DFT results

Crystal; Space group; Case; Method; Remark; Result; measured
S4 Sn1 V1; P-3m1, trigonal; -; PET-OMat-S (machine-learned potential); doubtful: it includes the strain energy of another functional's geometry; formation energy per atom -0.51 eV per atom; -
SrRuO3; I4/mcm; -; r2SCAN; -; "electronic density of states near the Fermi level (within about 0.2 eV) 0.248 states/eV per atom; spin polarization near the Fermi level -90.85 %; largest on-site spin moment 1.123 μB"; SrRuO3 (perovskite, Pnma): ordered moment = 1.4 μB (for Ru, neutron diffraction)
GeBiSbS4; Cm; -; rev-vdW-DF2; -; V/N 23.9 Å3/atom; -
Al2 Br1 P1; P-6m2, hexagonal; under 2 GPa; rev-vdW-DF2; -; "lattice parameter along the a axis 3.744 Å; cell parameter along the c axis 16.11 Å; calculated density 2.800 g/cm³; mean NN distance 2.409 Å; min. Br–1NN distance 2.372 Å; d_max from Br to its first coordination shell 2.372 Å"; -
Mo2 Nb1; Fmmm, orthorhombic; -; AM05; -; V/N 16.0 Å3/atom; -
Na2TlAlCl6; P4/mmm; -; PBEsol; -; formation energy per atom -1.22 eV per atom; -
La1 Lu1 O3; P3m1, trigonal; in the YLuO3 lattice; PBEsol; -; "mean NN distance 2.206 Å; mean distance between the lanthanum site and the 7 closest atoms 2.383 Å"; -
GeBr4; P21/c; at 2 GPa; rev-vdW-DF2; doubtful; m_e* 0.64 m₀; -
Ba2 Cs1 I2 P1; P-6m2, hexagonal; under +3.38% shear between [0001] and [11-20]; LDA; -; computed bandgap energy 0.99 eV; -
pyrochlore Gd2Mo2O7; -; uniaxial strain ε = +1% along [001]; PBEsol; -; V/N 12.4 Å3/atom; -
Ag1 Cl1 In1 P1; P3m1, trigonal; under biaxial strain of +4.5% in the (10-10) plane; revPBE; -; V/N 30.3 Å3/atom; -
L12 TiPt3; -; -; LDA; -; V/N 14.6 Å3/atom; volume = 14.80 Å³/atom (diffraction)
In2Ge2O7; Fd-3m; -; revPBE; -; hole eff. mass (directional harmonic avg.) 1.875 m₀; -
Ag3 Cu3 Sn2; Pm, monoclinic; under biaxial strain of -2% in the (100) plane; PBEsol; -; V/N 16.0 Å3/atom; -
Ba1 Si1; Cmcm, orthorhombic; under biaxial strain of +1.5% in the (001) plane; SevenNet-0 (machine-learned potential); -; V/N 32.3 Å3/atom; unstrained Ba1 Si1 (Cmcm): volume = 30.97 Å³/atom (diffraction)
Al3FeCo2Ni2; I4mm; +0.8% uniaxial strain along [100]; PBEsol; -; magnetic moment 0.62 μB/atom; -